{"compound": "Zr5Tl", "space_group": "Cmmm", "method": "PBEsol", "V/N [Å3/atom]": 22.0}
{"compound": "ZrTa5B6", "space_group": "C2/m", "system": "(001)-plane biaxial strain: +1%", "method": "PBEsol", "V/N [Å3/atom]": 12.4}
{"compound": "Mn2CoGe", "space_group": "F-43m", "system": "pressurized to 4 GPa", "method": "r2SCAN", "remark": "doubtful", "V/N [Å3/atom]": 11.8}
{"compound": "C14H4S12", "space_group": "P-1", "method": "r2SCAN+D3(BJ)", "V/N [Å3/atom]": 15.1, "measured": "volume 15.67 Å³/atom (292 K, diffraction)"}
{"compound": "discandium carbide", "space_group": "P-3m1", "system": "pressurized to 8 GPa", "method": "PET-OMAD-S (machine-learned potential)", "V/N [Å3/atom]": 15.9}
{"compound": "ZnSnSe3", "space_group": "R-3", "method": "MACE-MPA-0 (machine-learned potential)", "V/N [Å3/atom]": 26.8}
{"compound": "lithium hydroxide", "space_group": "R3m", "method": "r2SCAN", "V/N [Å3/atom]": 7.6, "measured": "LiOH (P4/nmm): volume 9.08 Å³/atom (diffraction)"}
{"compound": "MnIrNiAl", "space_group": "Pmmm", "method": "PET-OMat-S (machine-learned potential)", "remark": "doubtful: it relaxed to a cell whose proportions differ from the given one's by over 8%", "V/N [Å3/atom]": 13.2}